Computed values

## In4Al2P3As3 (space group Pmm2), -3% biaxial strain in the (001) plane
DFT (PBEsol) results
atomic volume: 24.2 Å³ per atom

## HfZr4O10 (space group #87), (001) plane strained biaxially by -0.75%
DFT (PBEsol) results
CBM effective mass: 0.76 m_0

## Cd4Zn2S5Te (space group P3m1), at 2 GPa
DFT (PBE) results
remark: without LO-TO splitting
highest optical phonon frequency at Γ: 324 cm^-1

## Zr5C3Si2 (space group #166), at 12 GPa
DFT (LDA) results
atomic volume: 14.1 Å³ per atom

## HfGe2SiO8 (space group #6), under biaxial strain of +1.6% in the (001) plane, other dimensions fixed
DFT (PBEsol) results
mean nearest-neighbour distance: 1.889 Å
shortest center-to-vertex distance in the Hf coordination polyhedron: 2.024 Å
d_max from Hf to its first coordination shell: 2.127 Å

## GeSiC2 (space group #160)
PET-OMat-S (machine-learned potential) results
ΔE_f: 0.07 eV/atom

## SnF2Br2 (space group #65), (010) plane strained biaxially by -1.2%
r²SCAN+D3(BJ) results
computed direct gap E_g,dir: 1.949 eV

## SiO2 (space group #40), (100) plane strained biaxially by +1%
Vashishta (force field) results
atomic volume: 14.8 Å³ per atom
measured: unstrained SiO2 (P3221): volume 12.56 Å³/atom (diffraction)

## PtCoNiPdSi8 (space group #160)
PET-OMat-S (machine-learned potential) results
bulk modulus B_0: 145 GPa

## Cs3KAg2Sb2 (space group #6), (001) plane strained biaxially by +1.5%
DFT (PBE) results
strain energy per atom: 0.617 meV/atom
average in-plane stress (tensile positive): 0.163 GPa

## HfZrO4 (space group #115), (001) plane strained biaxially by -0.75%
PET-MAD-S 1.6 (machine-learned potential) results
strain energy per atom: 2.336 meV/atom
average in-plane stress (tensile positive): -4.500 GPa

## SnSi9 (space group #119), at the lattice parameters of GeSi9
DFT (PBE) results
elastic stiffness constant C33: 154.4 GPa
elastic stiffness constant C44: 67.26 GPa

## t-Te, (0001) plane strained biaxially by -1.6%
DFT (r2SCAN) results
computed direct gap E_g,dir: 0.182 eV
measured: unstrained Te (P3121): band gap 0.34 eV (300 K)

## TiSnTaS6 (space group #156), (0001) plane strained biaxially by -1%
DFT (r2SCAN) results
computed band gap: 0.00 eV

## PbCdTe2 (space group #160)
DFT (r2SCAN) results
directionally averaged hole effective mass (harmonic mean): 0.595 m_0

## B20 CoSi (space group #198)
DFT (PBEsol) results
D_calc: 6.846 g cm⁻³
mean nearest-neighbour distance: 2.297 Å
a-axis lattice constant: 4.387 Å
average Co-site bond length (13 nearest neighbors): 2.511 Å
measured: density 6.6 g/cm³ (cubic), a = 4.447 Å (FeSi type (B20), X-ray diffraction)